First-principles data

DSH predicts that PbK₂Se₂O₈ (space group R3̄m) has a computed lowest direct bandgap of 7.478 eV.
evGW@r2SCAN gives Mg₅SSe₄ (space group I4/mmm) (+1.5% isotropic strain within the (001) plane) a computed lowest direct bandgap of 3.568 eV.
DFT (r2SCAN) predicts that hexagonal TiZnO₃ (+1.2% isotropic strain within the (0001) plane) has a computed lowest direct bandgap of 3.497 eV. In the lab, unstrained TiZnO3 (R-3) shows a band gap of 3.1 eV.
HSEsol predicts that Al₂CaB₂O₇ (space group R32) (at a pressure of 2 GPa) has a computed lowest direct bandgap of 6.516 eV.
hybrid DFT (HSE06) predicts that Sn₂CdMgO₆ (space group R3) has a computed lowest direct bandgap of 3.288 eV.
r2SCAN+SOC predicts that Ba3Mg3SbAs2H3 (space group R3) has a computed lowest direct bandgap of 2.485 eV.
r2SCANh gives In₂AlGaSbAs₃ (space group Pmm2) a computed lowest direct bandgap of 1.058 eV.
TM predicts that Nb₂PbO₆ (space group C2/m) (-3% isotropic strain within the (001) plane) has a computed lowest direct bandgap of 3.219 eV.
hybrid DFT (HSE06) predicts that 2H delafossite AlAgO₂ has a computed lowest direct bandgap of 4.145 eV.
DFT (r2SCAN) predicts that SnAgCsCl₆ (space group P312) (+6.75% shear deformation between [112̄0] and [11̄00]) has a computed lowest direct bandgap of 2.280 eV.
hybrid DFT (HSE06) gives RbKNaAs (space group P63mc) (on the lattice of RbKNaSb) a computed lowest direct bandgap of 0.385 eV.
mBJ predicts that ZnCd₃Te₃S (space group Pmm2) (-1% [001] uniaxial strain) has a computed lowest direct bandgap of 1.595 eV.
PBE0+SOC gives CaSrNI (space group P3̄m1) (-1% isotropic strain within the (0001) plane) a computed lowest direct bandgap of 3.694 eV.
DFT (LDA) predicts that MgTe (space group F-43m) (-2.4% uniaxial strain along [001]) has a computed lowest direct bandgap of 2.354 eV. Experiment gives unstrained MgTe (F-43m) a band gap of 3.67 eV (2 K).
hybrid DFT (HSE06) predicts that Zn₂Ge₂P₃Sb (space group C2) has a computed lowest direct bandgap of 1.443 eV.
DD-RSH-CAM predicts that MgCaO₂ (space group Pmmn) (+1.6% isotropic strain within the (001) plane) has a computed lowest direct bandgap of 7.342 eV.
HISS gives Hg₂CdMgS₄ (space group I4̄2m) a computed lowest direct bandgap of 2.166 eV, a hole eff. mass (directional harmonic avg.) of 0.403 m0, a modulus of rigidity (Hill average) of 19.70 GPa, a Hill Young's modulus EH of 53.61 GPa, an elastic constant C11 of 79.96 GPa and an elastic constant C12 of 57.62 GPa.
optPBE-vdW predicts that monoclinic Ga₂O₃ (at a pressure of 5 GPa) has a computed lowest direct bandgap of 2.598 eV. When Ga2O3 (β, C2/m) at ambient pressure is measured, the smallest direct gap is 4.9 eV (ARPES).
hybrid DFT (HSE06) predicts that WLaN₃ (space group P2₁/m) has a computed lowest direct bandgap of 2.775 eV. Measurements on WLaN3 (R3c) find a smallest direct gap of 2.2 eV (powder).
hybrid DFT (HSE06) gives Hg₄ZnSnSe₄Te₂ (space group Cm) (at a pressure of 4 GPa) a computed lowest direct bandgap of 1.306 eV.
HSE06+D3(BJ) gives Ga₂InTe₂Se (space group Cm) (+1.5% isotropic strain within the (001) plane) a computed lowest direct bandgap of 1.712 eV.
hybrid DFT (HSE06) predicts that Zn₅STe₄ (space group Imm2) has a computed lowest direct bandgap of 1.948 eV.
r2SCAN+SOC predicts that MoScN₃ (space group Pmc2₁) has a computed lowest direct bandgap of 1.664 eV.
WC predicts that Bi₂LaO₄I (space group P4/mmm) has a computed lowest direct bandgap of 1.521 eV.
LDA (VWN) predicts that BiRbSe₂ (space group R3̄m) has a computed lowest direct bandgap of 1.351 eV.
DFT (PBEsol) gives Cd₃ZnTe₄ (space group P3m1) a computed lowest direct bandgap of 0.663 eV.
DFT (LDA) predicts that Cu2InAlS4 (space group I-42m) has a computed lowest direct bandgap of 0.455 eV.
hybrid DFT (HSE06) predicts that Al₃In₂P₅ (space group I4̄m2) (at a pressure of 1 GPa) has a computed lowest direct bandgap of 2.296 eV.
hybrid DFT (HSE06) predicts that AgScSeTe (space group R3̄m) (at a pressure of 1.5 GPa) has a computed lowest direct bandgap of 2.123 eV.
DFT (r2SCAN) gives GaScYN₃ (space group P3m1) (+0.5% [11̄00] uniaxial strain) a computed lowest direct bandgap of 2.191 eV.
BEEF-vdW predicts that GaKSi (space group P6₃/mmc) has a computed lowest direct bandgap of 0.760 eV.
MS1 gives Ba₃N₂ (space group R3̄c) a computed lowest direct bandgap of 0.428 eV.